Within PBEsol, NaLiCdTiO4 in I-4 (+1.5% biaxial strain in the (001) plane) is found to have a static dielectric constant κ of 8.4.

Within rev-vdW-DF2, HfGe$_{2}$ in Cmcm (remark: without LO-TO splitting) is found to have a maximum zone-center phonon frequency (no LO-TO splitting) of 215 1/cm.

Within WC, KN$_{3}$ in R$\bar{3}$m is found to have a softest optical mode frequency at q = 0 (negative if unstable) of 126.3 1/cm.

Ni3Sn in P63/mmc was studied in LDA, where its volume equals 12.1 Å3/atom. In experiments on it, the volume is 12.89 Å³/atom (diffraction).

Li3Lu3Zn2Ag in P-62m was studied in HSE06, where its calculated bandgap equals 0.00 eV.

TiV$_{2}$C$_{2}$ in R$\bar{3}$m was studied in AM05, where its volume equals 10.4 Å3/atom.

Pb$_{3}$Hg$_{3}$Se$_{5}$Te in P3m1 was studied in PBEsol, where its formation energy from the elements equals -0.21 eV atom⁻¹.

Within r2SCAN, Ag$_{4}$Au$_{4}$Se$_{3}$S in Cm (remark: doubtful: the cell and its end members may not have kept one structure) is found to have an energy of mixing ΔE$_{mix}$ (reference states: AgAuS and AgAuSe, both in space group P21/m) of 3.416 meV per atom.

Zr$_{2}$RuSi$_{2}$ in Immm was studied in PBEsol, where its compression modulus equals 180 GPa.

Within MS-PBEl, GdSnC in P4/nmm (on the lattice of GdSnO) is found to have a total magnetic moment per atom of 2.27 μB per atom.

Na$_{2}$Bi$_{2}$O$_{2}$SSe in P4mm (uniaxial strain ε = -1.5% along [001]) was studied in PBEsol, where its volume equals 18.7 Å3/atom.

Within PBEsol, SiC in C2/m (-3.6% [100] uniaxial strain, lateral dimensions fixed) is found to have a softest optical mode frequency at q = 0 (negative if unstable) of 209.0 1/cm.

AlZr4InC2 in P-6m2 was studied in r2SCAN, where its volume equals 17.9 Å3/atom.

alpha-Ti in P63/mmc (+1% biaxial strain in the (10-10) plane) was studied in spline MEAM (force field), where its volume equals 17.6 Å3/atom. As measured, unstrained Ti (P63/mmc) has a volume of 17.66 Å³/atom (diffraction).

Within EAM (force field), Zr8FeNiCo2 in P422 (remark: doubtful: it relaxed to a cell whose proportions differ from the given one's by over 8%) is found to have a compression modulus of 128 GPa.

Within BLYP, MoCo2 in Immm (+3% biaxial strain in the (001) plane, other dimensions held) is found to have a DOS within ~0.2 eV of E$_{F}$ of 1.439 states/eV per atom, a mean carrier speed at the Fermi energy of 2.592 10⁵ m/s, a degree of spin polarisation around E$_{F}$ of -44.32 % and a largest on-site spin moment of 0.787 μB.

Within r²SCAN+rVV10, SnGe$_{3}$Se$_{3}$Te in Pm (biaxially strained by -1.6% in the (001) plane) is found to have a softest optical mode frequency at q = 0 (negative if unstable) of 32.96 1/cm.

Within HSE03, PbTe in P63/mmc is found to have a volume of 35.3 Å3/atom. Measurements on PbTe (Fm-3m) find a volume of 33.60 Å³/atom (diffraction).

In$_{2}$Te$_{5}$ in C2/m (uniaxial strain ε = +0.75% along [010]) was studied in LDA, where its calculated lowest direct bandgap equals 0.961 eV.

Within LDA, Zn5S4Te in I-4m2 is found to have a compression modulus of 78 GPa.

MoAs in P4/nmm was studied in PBEsol, where its DOS within ~0.2 eV of E$_{F}$ equals 0.532 states/eV per atom, its mean carrier speed at the Fermi energy equals 5.287 10⁵ m/s, its direction-averaged Drude plasma frequency equals 5.812 eV, its intraband plasma frequency ω$_{p}$ (E ∥ ab) equals 6.010 eV, its bare c-axis plasma frequency ω$_{p}$,c equals 5.394 eV and its product of resistivity and electron mean free path, averaged over directions equals 9.109 10⁻¹⁶ Ω m².

TeSe$_{2}$ in C2 (uniaxial strain ε = -0.8% along [010]) was studied in optPBE-vdW (remark: doubtful: it relaxed to a cell whose proportions differ from the given one's by over 8%), where its softest optical mode frequency at q = 0 (negative if unstable) equals 99.77 1/cm.

Ta2Nb3Mn in R-3m was studied in PBEsol, where its elastic stiffness c33 equals 288.9 GPa, its elastic stiffness c44 equals 75.52 GPa, its Poisson's ratio (Voigt–Reuss–Hill average) equals 0.346, its polycrystalline longitudinal sound velocity equals 5.113 km s⁻¹, its shear sound speed (polycrystalline) equals 2.483 km s⁻¹ and its Debye temperature Θ$_{D}$ from the average sound velocity equals 324.1 K.

MgCN$_{2}$ in R$\bar{3}$m (uniaxial strain ε = +1% along [0001]) was studied in r2SCAN, where its volume equals 10.9 Å3/atom.